Task: estimate the r2SCAN+rVV10 result for SbI2Cl [P-1].
Answer: volume 38.6 Å3/atom

Task: estimate the r2SCAN+rVV10 result for AlTiSe3 [Pnma].
Answer: volume 24.1 Å3/atom

Q: What does r2SCAN+U give for ZnCrF4 [P2_1/c]?
A: The volume is 12.1 Å3/atom.

Task: estimate the DFT (r2SCAN) result for ZrSnO4 [Cmmm].
Answer: volume 12.5 Å3/atom

Task: estimate the r2SCAN+U result for σ-dinickel diphosphate.
Answer: volume 10.4 Å3/atom
Measurements on Ni2P2O7 (P21/c) find a volume of 10.42 Å³/atom (diffraction).

Q: What does DFT (r2SCAN) give for monoclinic Y2MoO6 (spin polarization neglected)?
A: The volume is 12.8 Å3/atom.
Experiment gives Y2MoO6 (C2/c) a volume of 12.70 Å³/atom (diffraction).

Task: estimate the DFT (r2SCAN) result for KCu2Cl4F [P-1].
Answer: volume 22.7 Å3/atom

Task: estimate the DFT (r2SCAN) result for TiPtCu2 [P2_1/m].
Answer: volume 13.6 Å3/atom